Computed values

L12 Pd3Fe [Pm-3m]
functional: EAM (force field)
B0: 197 GPa
expt.: bulk modulus 188 GPa (atomically ordered cubic (Cu3Au type), single crystal, high-pressure single-crystal neutron diffraction)

tetragonal Na2NiO2 [I4/mmm]
functional: DFT-PBE
B0: 31 GPa

trigonal Ga3PAs2 [P3m1]
functional: GFN1-xTB (tight binding)
B0: 61 GPa

Ga3AlAs3Sb [P3m1]
functional: MACE-MPA-0 (machine-learned potential)
B0: 57 GPa

rock-salt BN
functional: r2SCAN+rVV10
B0: 400 GPa
expt.: BN (zincblende, F-43m): bulk modulus 387 GPa (X-ray diffraction under pressure)

cubic TaNbCo6 [Fm-3m]
functional: MACE-MPA-0 (machine-learned potential)
B0: 238 GPa

monoclinic Ni4GeSi3 [Pm]
functional: PET-OMat-S (machine-learned potential)
B0: 156 GPa

HfB2 [P6/mmm], on the lattice of TiB2
functional: SevenNet-l3i5 (machine-learned potential)
B0: 422 GPa
expt.: unstrained HfB2 (P6/mmm): bulk modulus 222 GPa

hexagonal ScNbB4 [P6/mmm]
functional: PET-OMAD-S (machine-learned potential)
B0: 215 GPa

LuGa2AlO6 [R3]
functional: MACE-MPA-0 (machine-learned potential)
B0: 178 GPa

orthorhombic WMo2 [Fmmm], constrained to the NbMo2 lattice
functional: DFT-PBE
B0: 238 GPa

tetragonal Sr2HfNbO6 [P4/mmm]
functional: SevenNet-0 (machine-learned potential)
B0: 161 GPa

BiSbTe3 [P21/m]
functional: PBE+D3(BJ)
B0: 37 GPa

B4SbAs3 [P-43m]
functional: GFN1-xTB (tight binding)
B0: 147 GPa

CsLiTa2O6 [Fm-3m]
functional: DFT-PBEsol
B0: 201 GPa

2H-GaAs
functional: DFT-PBEsol
B0: 70 GPa
expt.: GaAs (F-43m): bulk modulus 75.4 GPa (single crystal, 298 K, from single-crystal elastic constants)